| compound | symmetry | system | functional | average volume per atom [Å³/atom] | experiment |
|---|---|---|---|---|---|
| FePSe | No. 14 | uniaxial strain ∥ [001]: +0.75% | HSE06 | 14 | - |
| Fe3Ni | No. 65 | - | LDA | 10 | - |
| YAG (Y3Al5O12) | - | - | r2SCAN | 11 | volume = 10.80 Å³/atom (293 K, diffraction) |
| LaPtSbO6 | No. 149 | -2.4% biaxial strain parallel to (10-10) | SevenNet-l3i5 (machine-learned potential) | 14 | - |
| C6H3F3 | No. 15 | pressurized to 2 GPa | r2SCAN+D3(BJ)-ATM | 10 | C6H3F3 (C2/c) at ambient pressure: volume = 11.65 Å³/atom (233 K, diffraction) |
| Hf2Zr2CN3 | R-3m | - | PBEsol | 12 | - |
| Mg2Nb3O8 | No. 12 | - | PBEsol | 12 | - |
| SrCd6ZnAg3 | No. 38 | pressurized to 2 GPa | PBEsol | 21 | - |